Simulation summary

According to DFT-HSE06, TlPtTa (F-43m, cubic) has a calculated band gap Eg of 1.33 eV.

According to DFT-r2SCAN, PbTaS2 (R-3m) has a calculated band gap Eg of 0.00 eV. In experiments on PbTaS2 (P63/mmc), the band gap is 0 eV (a metal, no gap).

According to r2SCAN+rVV10, NbNaSe2 (P63/mmc, hexagonal) has a calculated band gap Eg of 0.70 eV.

According to DFT-HSE06, InZn2NaTe4 (I-42m, tetragonal) has a calculated band gap Eg of 1.92 eV.